{"formula": "Sc2PSb", "sg": "P63/mmc", "xc": "optB88-vdW", "calculated E_gap [eV]": 0.00}
{"formula": "MgCdZnHgS4", "sg": "Pmm2", "case": "on the lattice of MgCdZnHgSe4", "xc": "DFT-HSE06", "calculated E_gap [eV]": 1.80}
{"formula": "Pt2Fe5Pd", "sg": "Imm2", "case": "on the lattice of Mn2Fe5Pd", "xc": "DFT-HSE06", "net magnetic moment μ [Bohr magnetons per atom]": 1.92}
{"formula": "AlCFeNi2", "sg": "P4/mmm, no. 123", "xc": "optB86b-vdW", "net magnetic moment μ [Bohr magnetons per atom]": 0.20}
{"formula": "Ni4Se", "sg": "P-421c", "xc": "SevenNet-0 (machine-learned potential)", "formation enthalpy [eV per atom]": 0.07}
{"formula": "MoO8WZr", "sg": "Cm, no. 8", "case": "under 3 GPa", "xc": "DFT-PBEsol", "atomic volume [Å3/atom]": 13.4}
{"formula": "marcasite N2Rh", "experimental value": "a = 3.982, b = 4.858, c = 2.834 Å (on the paper's own axes)", "xc": "DFT-r2SCAN", "ρ_calc [g cm⁻³]": 7.882, "average nearest-neighbor distance [angstrom]": 1.561, "a-axis length [angstrom]": 4.016, "b [angstrom]": 4.868, "lattice constant c [angstrom]": 2.822, "⟨d_NN⟩ (Rh site, 6-fold coordination) [angstrom]": 2.097}
{"formula": "AgCaGe", "sg": "P63/mmc, no. 194", "xc": "PET-OMat-S (machine-learned potential)", "B_0 [GPa]": 49}
{"formula": "C10H12N2", "sg": "P-1, no. 2", "xc": "PET-OMat-S+D3(BJ) (machine-learned potential)", "remark": "doubtful: it relaxed to a cell whose proportions differ from the given one's by over 8%", "formation enthalpy [eV per atom]": -0.13}
{"formula": "CGeSn8", "sg": "R3m, no. 160", "xc": "DFT-PBEsol", "formation enthalpy [eV per atom]": 0.38}
{"formula": "HgSSeZn", "sg": "R3m, no. 160", "xc": "PET-MAD-S 1.6 (machine-learned potential)", "remark": "without LO-TO splitting", "highest Γ-point phonon frequency [cm^-1]": 291}
{"formula": "Al4InIr5", "sg": "P4/mmm, no. 123", "xc": "DFT-HSE06", "B_0 [GPa]": 237}
{"formula": "Cu6HfY2", "sg": "P6/mmm, no. 191", "xc": "r2SCAN+D3(BJ)-ATM+SOC", "formation enthalpy [eV per atom]": -0.15}
{"formula": "K4O4Th", "sg": "C2/m, no. 12", "xc": "DFT-PBEsol", "remark": "without LO-TO splitting", "highest Γ-point phonon frequency [cm^-1]": 497}
{"formula": "LaTiPt2Ge2", "sg": "P-3m1", "xc": "DFT-r2SCAN", "density of states within about 0.2 eV of the Fermi energy [states/eV per atom]": 0.606}
{"formula": "Se8SnTl4", "sg": "R3m, no. 160", "case": "uniaxial strain ∥ [0001]: -2.25%", "xc": "DFT-PBEsol", "elastic strain energy [meV per atom]": 1.948, "uniaxial tensile stress (negative in compression) [GPa]": -0.933}
{"formula": "CuF6Zr", "sg": "I4/m, no. 87", "xc": "DFT-r2SCAN", "maximum spin magnetic moment on a single atom [μB]": 0.842}
{"formula": "BaH6V", "sg": "R-3, no. 148", "xc": "DFT-r2SCAN", "density of states within about 0.2 eV of the Fermi energy [states/eV per atom]": 0.106, "spin polarization near E_F [%]": 85.07, "maximum spin magnetic moment on a single atom [μB]": 0.814}
{"formula": "GaLi2Rh", "sg": "F-43m, no. 216", "case": "biaxially strained by -2.4% in the (001) plane", "xc": "DFT (LDA)", "density of states within about 0.2 eV of the Fermi energy [states/eV per atom]": 0.328, "mean Fermi velocity ⟨v_F⟩ [10⁵ m/s]": 7.587}
{"formula": "Ga2O3", "sg": "Cmcm, no. 63", "case": "at the lattice parameters of Al2O3", "experimental value": "unstrained Ga2O3 (β, C2/m): refractive index 1.95 (at 589 nm)", "xc": "G0W0+BSE", "RI at 589 nm (incl. excitons)": 1.979}
{"formula": "B2Ba2MgO6", "sg": "R-3m, no. 166", "experimental value": "volume 12.38 Å³/atom (diffraction)", "xc": "MACE-MPA-0 (machine-learned potential)", "atomic volume [Å3/atom]": 13.1}
{"formula": "Sc2W", "sg": "I4/mmm, no. 139", "xc": "DFT-PBEsol", "calculated E_gap [eV]": 0.00}
{"formula": "B2CaF2O3", "sg": "P31m, no. 157", "case": "at the lattice parameters of SrB2O3F2", "xc": "DD-RSH-CAM", "calculated E_gap [eV]": 10.78}
{"formula": "CH3SiNO", "sg": "Pnma, no. 62", "case": "at the lattice parameters of CH3GeNO", "xc": "r2SCAN+D3(BJ)", "average nearest-neighbor distance [angstrom]": 1.349, "⟨d_NN⟩ (Si site, 3-fold coordination) [angstrom]": 1.475}